Ti5Nb2N7 (C2/m), C2/m order with 33% unlike pairs by LDA → volume 9.5 Å³ per atom
bcc indium metal by r2SCAN+D3(BJ) → volume 26.0 Å³ per atom [expt.: In (I4/mmm): volume 26.02 Å³/atom (diffraction)]
MgCdTe2 (I-42d, #122) by GGA-PBE → volume 35.3 Å³ per atom
LaPt5 (P6/mmm, #191), -1.6% uniaxial strain along [1-100] by GGA-PBEsol → volume 18.2 Å³ per atom [expt.: unstrained LaPt5 (P6/mmm): volume 18.42 Å³/atom (diffraction)]